First-principles data

GaH3 (gallium trihydride) (Immm)
functional: rev-vdW-DF2
volume: 9.3 Å³/atom

BaHgAsH (P4/nmm), -1.5% biaxial strain in the (001) plane
functional: MGGAC
calculated band gap: 0.00 eV

GaAl2P3 (I-4m2), at 2 GPa
functional: GFN1-xTB (tight binding)
volume: 21.2 Å³/atom

Ca2SnSe2S (Imm2)
functional: B3LYP
calculated band gap: 2.28 eV

RbKNaF3 (Imm2)
functional: r2SCAN
calculated band gap: 6.08 eV

VGe (P213)
functional: HSE06
D(E) averaged from about 0.2 eV below to about 0.2 eV above EF: 0.339 states/eV per atom

CsBrF2 (P63/mmc)
functional: r2SCAN
ρ: 3.345 g/cm^3
mean NN distance: 2.234 angstrom
unit-cell edge length a: 4.957 angstrom
unit cell dimension c: 11.70 angstrom
average nearest-neighbor distance at the 6-coordinate Cs site: 3.016 angstrom

GaAsO4 (gallium orthoarsenate) (Cmmm), on the lattice of AlAsO4
functional: LDA
calculated lowest direct bandgap: 1.746 eV

Sn2Cd3Se2Te3 (R3m)
functional: PET-OMat-S (machine-learned potential)
formation energy: -0.35 eV/atom

zinc-blende gallium(III) nitride (F-43m), at 6 GPa
functional: PBEsol
volume: 11.0 Å³/atom
experiment: GaN (P63mc) at ambient pressure: volume = 11.52 Å³/atom (diffraction)

CaIn2O4 (calcium indium oxide) (Fd-3m)
functional: r2SCAN
remark: doubtful
orientationally averaged effective hole mass (harmonic average): 1.807 m0

AgSCO3F3 (R-3)
functional: RS-DDH
calculated band gap: 7.02 eV

Sc3As2S (Immm), -1% biaxial strain in the (100) plane
functional: PET-MAD-S 1.6 (machine-learned potential)
lowest q = 0 optical phonon frequency ν_opt (minus sign if imaginary): 107.8 cm^-1

face-centered cubic palladium, +1.6% biaxial strain in the (110) plane, other dimensions held
functional: PET-OMat-S (machine-learned potential)
energy relative to the unstrained structure: 8.252 meV per atom
average of the two in-plane principal stresses (tension taken as positive): 5.160 GPa

ZrVRu2 (P4/mmm)
functional: PET-OMat-S (machine-learned potential)
lowest q = 0 optical phonon frequency ν_opt (minus sign if imaginary): 110.1 cm^-1

Ba2CoZnO2Se2 (P3m1), on the lattice of Sr2CoZnO2Se2
functional: r2SCAN
remark: without LO-TO splitting
maximum zone-center phonon frequency (no LO-TO splitting): 660 cm^-1

TaV3CN (Imm2)
functional: HSEsol+SOC
D(E) averaged from about 0.2 eV below to about 0.2 eV above EF: 0.502 states/eV per atom

Ti3NbAl4 (Pm)
functional: PBEsol
volume: 16.0 Å³/atom

MgCdTeS (Pm)
functional: TM
volume: 28.1 Å³/atom

BaCaLa2Rh (P4/mmm)
functional: LAK
D(E) averaged from about 0.2 eV below to about 0.2 eV above EF: 0.823 states/eV per atom

Cd2La3In (P4/mmm)
functional: r2SCAN
remark: doubtful: the average over energy may be far from the value at the Fermi level itself, and can even change the other way
D(E) averaged from about 0.2 eV below to about 0.2 eV above EF: 1.201 states/eV per atom

rhombohedral barium titanium oxide (R3m)
functional: WC
remark: doubtful: it includes the strain energy of another functional's geometry
formation energy: -3.39 eV/atom
experiment: BaTiO3 (P4mm): formation enthalpy = -1659.8 kJ/mol, or -3.4405 eV/atom (298 K)

Y6Ag3AuIn2 (I4mm)
functional: r2SCAN
formation energy: -0.55 eV/atom

ordered Mg0.25Zn0.75Se0.25Te0.5S0.25 (Pm)
functional: HSE06
calculated lowest direct bandgap: 1.300 eV
orientationally averaged effective hole mass (harmonic average): 0.319 m0

KSnS3 (P-1), -4.5% biaxial strain in the (001) plane, other dimensions held
functional: r2SCAN
energy relative to the unstrained structure: 20.06 meV per atom
average of the two in-plane principal stresses (tension taken as positive): -2.787 GPa

Ba4MgZn3Al2 (Cm)
functional: PBEsol
formation energy: -0.17 eV/atom

D022-Mn3Ga
functional: r2SCAN
unit-cell edge length a: 3.817 angstrom
unit cell dimension c: 7.312 angstrom
ρ: 7.313 g/cm^3
mean NN distance: 2.643 angstrom
experiment: a = 3.91, c = 7.1 Å (tetragonal), density = 7.184 g/cm³ (tetragonal, 300 K, from X-ray cell)

Ag2TeBr6 (R-3)
functional: LDA
c33: 28.59 GPa
c44: 9.84 GPa
Poisson's ratio (Voigt–Reuss–Hill average): 0.326

CdHgZn2Se4 (P-42m)
functional: Stillinger-Weber (force field)
lowest q = 0 optical phonon frequency ν_opt (minus sign if imaginary): 81.65 cm^-1

Zr2CuGe (P4/mmm)
functional: HSEsol
calculated band gap: 0.00 eV

CdGa4Sb4S (R3m)
functional: r2SCAN
remark: without LO-TO splitting
maximum zone-center phonon frequency (no LO-TO splitting): 329 cm^-1

Cs2P2SO5 (Imm2), +1% biaxial strain in the (001) plane
functional: r2SCAN
volume: 24.1 Å³/atom